Calculated properties

According to rev-vdW-DF2, SnMgO2 in Imma, #74 has a calculated density of 4.289 g/cm3, a mean nearest-neighbour distance of 2.058 Å, an a-axis lattice constant of 5.520 Å, a b of 5.575 Å, a unit cell dimension c of 8.807 Å and an average distance from the Mg site to its 4 nearest neighbors of 2.002 Å.
At the HSE06@PBE level, InGa3S4 in P3m1, #156 (on the lattice of InGa3Se4) shows a calculated E_g^dir of 1.357 eV.
At the r2SCAN meta-GGA level, NaLaZr2O6 in Pmma (Pmma order with 67% unlike pairs) shows a formation enthalpy of -3.52 eV atom⁻¹.
According to PBE0@PBE, alpha-CsSO2F in Pnma (-1% biaxial strain in the (001) plane) has a calculated bandgap energy of 7.02 eV.
According to MACE-MPA-0 (machine-learned potential), Ge2SnSiO8 in Immm, #71 (-2.4% biaxial strain in the (010) plane, other dimensions held) has an E_strained − E_unstrained of 23.29 meV atom⁻¹ and an average of the two in-plane principal stresses (tension taken as positive) of -16.46 GPa.
According to PET-OMAD-S (machine-learned potential), hexagonal magnesium diboride (+1.5% uniaxial strain along [1-100]) has a lowest ω_opt(Γ) (< 0 if imaginary) of 322.7 cm^-1.
At the r2SCAN meta-GGA level, BaZrAl8 in C2/m (+3.6% uniaxial strain along [010]) shows a V/N of 21.0 Å³/atom.
According to DFT (PBE), WCrN2 in P3m1, #156 has a calculated density of 9.740 g/cm3, a mean nearest-neighbour distance of 1.900 Å, an a-axis lattice constant of 3.008 Å, a unit cell dimension c of 5.742 Å and an average distance from the Cr site to its 4 nearest neighbors of 1.861 Å.
At the rev-vdW-DF2 level, Mo2SeTe3 in P3m1, #156 (+1.5% uniaxial strain along [11-20], other dimensions held) shows a mean nearest-neighbour distance of 2.671 Å, a distance from selenium to the closest atom in its first coordination shell of 2.569 Å and a maximum distance from Se to its first-shell neighbors of 2.579 Å.
At the r2SCAN meta-GGA level, CdHgZnS3 in P3m1, #156 (+2% biaxial strain in the (0001) plane) shows a V/N of 24.1 Å³/atom.
At the PBE+U level, GdCo2Sn4 in Pnma, #62 shows a V/N of 20.2 Å³/atom.
At the HSE06 hybrid DFT level, a 2D form of YSbTe2Se (remark: doubtful) shows an EA of 4.79 eV.
According to PET-OMat-S+D3(BJ) (machine-learned potential), Cs2BiPO4 in C2 has a lowest ω_opt(Γ) (< 0 if imaginary) of -280.9 cm^-1.
At the DFT (PBEsol) level, CaF2-type cobalt disilicide (-1.2% uniaxial strain along [111]) shows an a-axis lattice constant of 5.303 Å, a calculated density of 5.126 g/cm3, a mean nearest-neighbour distance of 2.286 Å, a distance from cobalt to the closest atom in its first coordination shell of 2.286 Å, a maximum distance from Co to its first-shell neighbors of 2.300 Å and a ⟨ε_⊥⟩ of 0.338 %. When unstrained CoSi2 (cubic, Fm-3m) is measured, a = 5.365 Å and the density is 4.95 g/cm³.
According to PBE0@PBE, α-CsCl in Pm-3m has a calculated bandgap energy of 7.43 eV. Experiment gives it a band gap of 8.3 eV.
At the DFT (PBEsol) level, Cs2WTlF6 in Fm-3m shows a V/N of 20.5 Å³/atom.
At the r²SCAN+rVV10 level, Ti2SnSiO8 in Pmmm, #47 (remark: doubtful: it includes the strain energy of another functional's geometry) shows a formation enthalpy of -2.82 eV atom⁻¹.
According to DFT (PBE), BaCo4Cu5Ge4 in I4/mcm, #140 has a total magnetic moment per atom of 0.42 μB per atom.
According to DFT (PBE), Ti2WMoC4 in C2/m, #12 has a V/N of 10.3 Å³/atom.
At the optB88-vdW level, ZrMoP2 in Imm2, #44 (+1.5% uniaxial strain along [001]) shows a density of states within about 0.2 eV of the Fermi energy of 0.329 states/eV per atom, an E_strained − E_unstrained of 2.194 meV atom⁻¹ and a σ (uniaxial, tension positive) of 2.578 GPa.
According to revTPSS, WRuO4 in P-421m, #113 (remark: doubtful: it includes the strain energy of another functional's geometry) has a formation enthalpy of -1.49 eV atom⁻¹.
At the PET-OMat-S (machine-learned potential) level, hexagonal Mg2Ni shows a formation enthalpy of -0.17 eV atom⁻¹. In experiments on it, the formation enthalpy is -51.9 kJ/mol, or -0.179 eV/atom.
According to PBE+D3(BJ), Al2SeS in R3m, #160 (+1.2% biaxial strain in the (0001) plane) has a lattice strain Δd/d_0 of the (0001) planes of -0.647 %.
According to DFT (PBE), ZrSn3S8 in R-3m, #166 (-2% uniaxial strain along [0001]) has a ⟨ε_⊥⟩ of 0.396 %.